DFT results

Crystal, Space group, Case, Method, Calculated bandgap energy [eV], observed
rutile (TiO2), -, r2SCAN-optimized structure, r2SCAN0, 4.42, "band gap = 3.03 eV (rutile, bulk)"
La2S3, Pnma, -, hybrid DFT (HSE06), 1.74, La2S3 (phase not stated): band gap = 2.77 eV
orthorhombic MgCu2SiS4, Pmn21, -, vdW-DF-cx, 1.78, "optical gap = 3.2 eV (at an unstated temperature, by diffuse reflectance)"
chalcopyrite AlCuSe2, -, -, B3LYP, 2.43, band gap = 2.71 eV (chalcopyrite)